Within r²SCAN, tetragonal Zr2SiAs3 (space group P-4m2) is found to have a formation energy from the elements of -0.90 eV/atom.

monoclinic Sc2Se2S (space group C2/m) was studied in HSE, where its formation energy from the elements equals -2.00 eV/atom.

Within r²SCAN, monoclinic ZrGeSi (space group C2/c) is found to have a formation energy from the elements of -0.52 eV/atom.

Within r²SCAN, tetragonal Ag2MnGeTe4 (space group I-42m) is found to have a formation energy from the elements of -0.21 eV/atom.

tetragonal Hg2Cd2ZnSe5 (space group I-4m2) was studied in HSEsol, where its formation energy from the elements equals -0.58 eV/atom.

orthorhombic TmCrO3 (space group Pnma) was studied in r2SCAN+U, where its formation energy from the elements equals -3.29 eV/atom.

Tl2MnSnSe4 (space group I-42m) was studied in r2SCAN+rVV10, where its formation energy from the elements equals -0.60 eV/atom.

Zn2(BO3)(OH) (space group P21) was studied in r²SCAN, where its formation energy from the elements equals -1.84 eV/atom. In experiments on it, the formation enthalpy is -3030 kJ/mol for Zn4B2H2O8 (powder, solution calorimetry in hydrochloric acid).

Mo6Co7 (space group R-3m) was studied in r²SCAN, where its formation energy from the elements equals 0.08 eV/atom.

rhombohedral NaSmS2 (space group R-3m) was studied in r²SCAN, where its formation energy from the elements equals -2.11 eV/atom.

Within r2SCAN+rVV10, tetragonal SnGeO4 (space group I-4) is found to have a formation energy from the elements of -1.60 eV/atom.

trigonal La4Sn2I3 (space group P-3m1) was studied in r2SCAN+rVV10, where its formation energy from the elements equals -1.32 eV/atom.

Within r²SCAN, Ba3Zr2S7 (space group I4/mmm) is found to have a formation energy from the elements of -2.19 eV/atom.

tetragonal Sr3Sc2O6 (space group I4/mmm) was studied in r²SCAN, where its formation energy from the elements equals -3.37 eV/atom.

tetragonal Tl2ZnSnS4 (space group I-42m) was studied in r2SCAN+rVV10, where its formation energy from the elements equals -0.60 eV/atom.

orthorhombic Sr2CaP2 (space group Cmc21) was studied in r2SCAN+rVV10, where its formation energy from the elements equals -1.28 eV/atom.

Within optB86b-vdW, orthorhombic Si2Se (space group Cmcm) is found to have a formation energy from the elements of -0.15 eV/atom.

Within r2SCAN+rVV10, orthorhombic CaSc2O4 (space group Pnma) is found to have a formation energy from the elements of -3.77 eV/atom.

Within r²SCAN, TaW4 (space group R-3m) is found to have a formation energy from the elements of -0.08 eV/atom.

hexagonal Pr3Co13B2 (space group P6/mmm) was studied in r²SCAN, where its formation energy from the elements equals -0.05 eV/atom.

Within r²SCAN, monoclinic Mg8In (space group C2/m) is found to have a formation energy from the elements of -0.04 eV/atom.

monoclinic Cu2CoSiO5 (space group P21) was studied in r2SCAN+U, where its formation energy from the elements equals -1.52 eV/atom.

Within r²SCAN, tetragonal LaZnPO (space group P4/nmm) is found to have a formation energy from the elements of -2.10 eV/atom.

Within r²SCAN, Hf2ZnN (space group Cmcm) is found to have a formation energy from the elements of -1.12 eV/atom.